DFT results

YRh2GeSi (P4/nmm) by DFT (r2SCAN) → mean atomic volume 16.8 Å3/atom
InCo<sub>2</sub>ZnSe<sub>4</sub> (P-42m) by DFT (r2SCAN) → mean atomic volume 23.3 Å3/atom
SnVFe<sub>2</sub> (I4/mmm) by DFT (PBE) → largest local moment 1.46 Bohr magnetons, μ_0M_s 0.00 T, absolute DOS spin polarization at E<sub>F</sub> 0.0 %, energy advantage of parallel spin alignment over the best alternative arrangement -77 meV per magnetic atom
TiCs<sub>2</sub>Ge<sub>3</sub>O<sub>9</sub> (P6<sub>3</sub>/m) by r²SCANh → magnetization M 0.00 μ_B/atom
Cs<sub>2</sub>TeO<sub>3</sub> (P-3) by hybrid DFT (HSE06) → calculated bandgap energy 4.73 eV
CuYCsSe<sub>3</sub> (Cmcm) by r²SCAN+rVV10 → mean atomic volume 28.6 Å3/atom
MnRb<sub>3</sub>H<sub>5</sub> (I4/mcm) by a test of r²SCAN's magnetic order (no splitting calculated) → mean AM spin splitting at the HSE06 level 0.000 eV
Co<sub>4</sub>FeGe<sub>3</sub> (Im-3m) by DFT (r2SCAN) → E<sub>f</sub> -0.06 eV atom⁻¹
TaP (P6<sub>3</sub>/mmc) by DFT (r2SCAN) → magnetization M 0.00 μ_B/atom
CoKF<sub>3</sub> (P4/mmm) by DFT (PBE) → largest local moment 2.47 Bohr magnetons, μ_0M_s 0.00 T [experiment: ordered moment 3.33 μB (powder, for Co, neutron diffraction)]
Ni<sub>7</sub>CoH (F-43m), double counting: fixed, kelvin: 600 by PBEsol+DMFT at 600 K with a fixed double counting → proportion of states on the magnetic ions at the poorer edge of the DMFT band gap, defined as 0 if the gap is absent or set by a broad band 0.0 %, DMFT average long-lived local moment per Co atom 1.5 Bohr magnetons
HfLi<sub>2</sub>TeO<sub>6</sub> (R3) by r²SCAN+rVV10 → E<sub>f</sub> -2.30 eV atom⁻¹
FeLi<sub>2</sub>KF<sub>6</sub> (I4mm) by r²SCAN+U → ρ 2.81 g/cm^3, energy above the lowest-energy combination of other phases 72 meV atom⁻¹
SnMn<sub>3</sub>Ca<sub>3</sub>Ge<sub>2</sub> (Cmme) by r²SCAN+rVV10 → mean atomic volume 22.3 Å3/atom
AlLiO<sub>2</sub> (I-42d) by hybrid DFT (HSE06) → mean atomic volume 10.1 Å3/atom [experiment: AlLiO2 (P41212): volume 10.43 Å³/atom (345 K, diffraction)]
Na7LiGe2O8 (P1) by hybrid DFT (HSE06) → calculated smallest valence-to-conduction band separation at the same k-point 4.86 eV
NbFe<sub>3</sub>N<sub>4</sub> (Pm-3m) by DFT (r2SCAN) → E<sub>f</sub> -0.34 eV atom⁻¹
Co9P4 (Pm-3m) by DFT (r2SCAN) → largest local moment 1.35 Bohr magnetons, μ_0M_s 0.25 T, absolute DOS spin polarization at E<sub>F</sub> 30 %, energy advantage of parallel spin alignment over the best alternative arrangement 64 meV per magnetic atom
GaPtHf (P6<sub>3</sub>/mmc) by DFT (PBE) → mean atomic volume 17.2 Å3/atom
SrHgO2 (R-3m) by r²SCAN+U → mean atomic volume 20.2 Å3/atom [experiment: SrHgO2 (P3221): volume 20.14 Å³/atom (diffraction)]
InLiRb<sub>2</sub>F<sub>6</sub> (Fm-3m) by PBE0 → magnetization M 0.00 μ_B/atom
ZrBaB<sub>2</sub>S<sub>6</sub> (R-3) by hybrid DFT (HSE06) → calculated smallest valence-to-conduction band separation at the same k-point 2.63 eV
La2GaI2 (P-3m1) by r²SCAN+rVV10 → mean atomic volume 37.0 Å3/atom
Sr2Mn2As2O (P21/m) by DFT (r2SCAN) → magnetization M 0.00 μ_B/atom